Simulation summary

PBEsol predicts that FLaO2Pb (space group P21/m) has a mean atomic volume of 19.4 Å3/atom. r2SCAN predicts that ordered Cs1.5Rb0.5CuAs0.5P0.5 (space group Pm) has a mean atomic volume of 33.1 Å3/atom. PBEsol gives NaSSeY (space group Cmmm) a mean atomic volume of 23.3 Å3/atom. Experimentally, RbPSe3 (P3121) has a volume of 29.22 Å³/atom (100 K, diffraction). SCAN+rVV10 gives RbPSe3 (space group Immm) a mean atomic volume of 30.0 Å3/atom. r2SCAN predicts that Ca2LiOP (space group P4/mmm) has a mean atomic volume of 17.3 Å3/atom. r2SCAN predicts that AsGaS4 (space group I-4) (P = 1.5 GPa) has a mean atomic volume of 22.8 Å3/atom. GFN1-xTB (tight binding) predicts that BeCu2BrCl3 (space group Cm) (-0.8% biaxial strain in the (010) plane) has a mean atomic volume of 22.1 Å3/atom. HSE06 gives SnGeO4 (space group Pmmm) a mean atomic volume of 10.7 Å3/atom. r2SCAN+D3(BJ) gives 1T-HfS2 (space group P-3m1) a mean atomic volume of 22.4 Å3/atom. PBEsol gives Ca3SSe2 (space group P-3m1) a mean atomic volume of 24.2 Å3/atom. PBEsol predicts that AlNi3SrZn (space group P2/m) has a mean atomic volume of 15.4 Å3/atom. PBEsol predicts that BaMgSbF (space group P4/nmm) has a mean atomic volume of 25.2 Å3/atom. r2SCAN predicts that BFe6Ge2 (space group P-62m) has a mean atomic volume of 11.4 Å3/atom. PET-OMat-S (machine-learned potential) gives Pb6SSe5 (space group C2/m) (-0.5% biaxial strain in the (100) plane) a mean atomic volume of 29.4 Å3/atom. r2SCAN predicts that ordered In0.25Ga0.75Sb0.25As0.75 (space group Amm2) (P = 0.5 GPa) has a mean atomic volume of 25.4 Å3/atom. SOGGA11-X predicts that AgHg2AlS4 (space group I-42m) has a mean atomic volume of 24.3 Å3/atom. r2SCAN predicts that Ba5In (space group P4/mmm) ((100) biaxial strain, ε = -2.4%) has a mean atomic volume of 55.2 Å3/atom. PET-MAD-S 1.6 (machine-learned potential) predicts that CHf2In MAX phase (space group P63/mmc) (P = 4 GPa) has a mean atomic volume of 16.9 Å3/atom. r2SCAN gives BiCuHfS4 (space group Imma) a mean atomic volume of 22.1 Å3/atom. r2SCAN+rVV10 predicts that CdZn4SSe4 (space group R3m) has a mean atomic volume of 22.9 Å3/atom. r2SCAN predicts that La2MgZnN (space group P4/mmm) (at 1.5 GPa) has a mean atomic volume of 22.2 Å3/atom. SevenNet-l3i5 (machine-learned potential) predicts that Cs3O4F (space group I4/mmm) has a mean atomic volume of 26.1 Å3/atom. HISS predicts that CdCu2S2Se2Ti (space group Fmm2) has a mean atomic volume of 21.8 Å3/atom. MACE-MPA-0 (machine-learned potential) gives RuRh2Zn (space group P4/mmm) a mean atomic volume of 13.9 Å3/atom.